Calculated properties

tetragonal YMn2Si2 in I4/mmm was studied in rev-vdW-DF2, where its mean density of states in a window of roughly ±0.4 eV centred on EF equals 0.633 states/eV per atom, its spin polarization around the Fermi energy equals -4.19 % and its maximum atom-resolved spin moment equals 1.744 Bohr magnetons. Experimentally, it has an ordered moment of 2.4 μB (for Mn).

A neutral vacancy on the Rh sublattice in tetragonal Mg2Rh in I4/mmm (cell size N_atoms = 27) was studied in TPSS, where its mean density of states in a window of roughly ±0.4 eV centred on EF equals 0.359 states/eV per atom.

Pd incorporated on the Co sublattice in tetragonal Ir2CoPt in P4mm (1 out of 8) was studied in TASK, where its mean density of states in a window of roughly ±0.4 eV centred on EF equals 0.998 states/eV per atom, its spin polarization around the Fermi energy equals -18.64 %, its total spin moment per cell equals 15.02 Bohr magnetons and its maximum atom-resolved spin moment equals 2.191 Bohr magnetons.

orthorhombic La2YSbP in Pmc2_1 was studied in r2SCAN meta-GGA, where its mean density of states in a window of roughly ±0.4 eV centred on EF equals 0.752 states/eV per atom and its La2YSb2–La2YP2 mixing energy (P4/mbm endmembers as reference) equals 26.24 meV per atom.

Within TM, ZnV2O4 in I41/amd (remark: not the ground state) is found to have a mean density of states in a window of roughly ±0.4 eV centred on EF of 0.526 states/eV per atom, a spin polarization around the Fermi energy of 91.15 % and a maximum atom-resolved spin moment of 1.796 Bohr magnetons. As measured, it has an ordered moment of 0.65 μB (for V, 1.8 K, neutron powder diffraction).

Within HISS, Al incorporated on the Ni sublattice in rhombohedral Ni3C (dopant: Al, 16.7%) is found to have a mean density of states in a window of roughly ±0.4 eV centred on EF of 0.236 states/eV per atom.

Within DFT-LDA, rhombohedral PtCoO2 in R-3m is found to have a mean density of states in a window of roughly ±0.4 eV centred on EF of 0.264 states/eV per atom.

Heusler Co2MnGa in Fm-3m was studied in DFT-LDA, where its mean density of states in a window of roughly ±0.4 eV centred on EF equals 0.742 states/eV per atom, its spin polarization around the Fermi energy equals 62.01 % and its maximum atom-resolved spin moment equals 2.487 Bohr magnetons. When it is measured, the ordered moment is 3 μB (L21, for Mn).

Neutral antisite Ru on the Zn sublattice in tetragonal RuZnSn4 in I4/mcm (cell size N_atoms = 24) was studied in HSE03, where its mean density of states in a window of roughly ±0.4 eV centred on EF equals 0.241 states/eV per atom.

orthorhombic LaFe2PN in Cmcm was studied in r2SCAN meta-GGA, where its mean density of states in a window of roughly ±0.4 eV centred on EF equals 0.738 states/eV per atom.

Within r²SCAN+SOC, W incorporated on the Sc sublattice in cubic Sc4Ir7Ge6 in Im-3m (1 out of 8) is found to have a mean density of states in a window of roughly ±0.4 eV centred on EF of 0.424 states/eV per atom.

trigonal TaSn2S3Se3 in P3m1 was studied in r²SCAN+rVV10+SOC, where its mean density of states in a window of roughly ±0.4 eV centred on EF equals 0.234 states/eV per atom.